DFT results

Ba2O6TiZr (Fm-3m, cubic) | PBEsol | lattice constant a: 8.146 Å | density: 6.263 g/cm³ | mean distance to the nearest neighbour: 2.170 Å
cubic InP (F-43m, cubic), uniaxial strain ∥ [111]: +2% | PBEsol | lattice constant a: 5.901 Å | density: 4.714 g/cm³ | mean distance to the nearest neighbour: 2.551 Å | shortest distance from P to its first shell of neighbours: 2.551 Å | longest distance from P to its first shell of neighbours: 2.570 Å | mean transverse strain: -0.444 % [experiment: unstrained InP (F-43m): density = 4.787 g/cm³ (300 K); unstrained InP (cubic, F-43m): a = 5.869 Å]
S2Se3Sn8Te3 (Pmm2, orthorhombic) | PBE | lattice constant a: 4.354 Å | lattice constant b: 8.703 Å | lattice constant c: 12.57 Å | density: 5.695 g/cm³ | mean distance to the nearest neighbour: 2.877 Å
RuFe3N (C2) | PBE | lattice constant a: 7.123 Å | lattice constant b: 7.364 Å | lattice constant c: 4.347 Å | density: 8.245 g/cm³ | mean distance to the nearest neighbour: 1.902 Å | β of the conventional cell: 93.01 °
Al8O8TeSe3 (C2/m) | PBEsol | lattice constant a: 10.12 Å | lattice constant b: 10.12 Å | lattice constant c: 6.505 Å | density: 3.835 g/cm³ | mean distance to the nearest neighbour: 1.992 Å | β of the conventional cell: 113.0 °
ZrPtSi4 (Amm2) | PBEsol | lattice constant a: 4.139 Å | lattice constant b: 3.554 Å | lattice constant c: 12.41 Å | density: 7.252 g/cm³ | mean distance to the nearest neighbour: 2.616 Å
CrErSi3 (P63/mmc, hexagonal) | PBE | lattice constant a: 5.831 Å | lattice constant c: 5.523 Å
C2HfSi (R3m, rhombohedral) | PBEsol | lattice constant a: 3.281 Å | lattice constant c: 16.68 Å | density: 7.384 g/cm³ | mean distance to the nearest neighbour: 1.964 Å | shortest distance from Hf to its first shell of neighbours: 2.093 Å | longest distance from Hf to its first shell of neighbours: 2.206 Å
Al4InP5 (R3m, rhombohedral), uniaxial strain ∥ [0001]: -2% | PBE | lattice constant a: 3.971 Å | lattice constant c: 47.54 Å | density: 2.898 g/cm³ | mean distance to the nearest neighbour: 2.375 Å | shortest distance from Al to its first shell of neighbours: 2.342 Å | longest distance from Al to its first shell of neighbours: 2.406 Å
Ba2H6CoO6 (P21/c), +3.6% biaxial strain in the (010) plane | PBE | lattice constant a: 6.189 Å | lattice constant b: 6.282 Å | lattice constant c: 10.67 Å | density: 4.220 g/cm³ | mean distance to the nearest neighbour: 1.274 Å | shortest distance from Co to its first shell of neighbours: 2.039 Å [experiment: Ba2H6CoO6 (P21/c): a = 6.085 Å (298 K, diffraction, on the paper's own axes)]
Ge4SiSn3 (Cm, monoclinic), under biaxial strain of -1% in the (001) plane | PBE | lattice constant a: 15.60 Å | lattice constant b: 4.251 Å | lattice constant c: 7.426 Å | density: 5.096 g/cm³ | mean distance to the nearest neighbour: 2.536 Å | shortest distance from Sn to its first shell of neighbours: 2.597 Å
O6RuSr2Zr (I4/m, tetragonal) | PBEsol | lattice constant a: 5.629 Å | lattice constant c: 8.073 Å | density: 6.018 g/cm³ | mean distance to the nearest neighbour: 2.109 Å | shortest distance from O to its first shell of neighbours: 1.972 Å | longest distance from O to its first shell of neighbours: 2.065 Å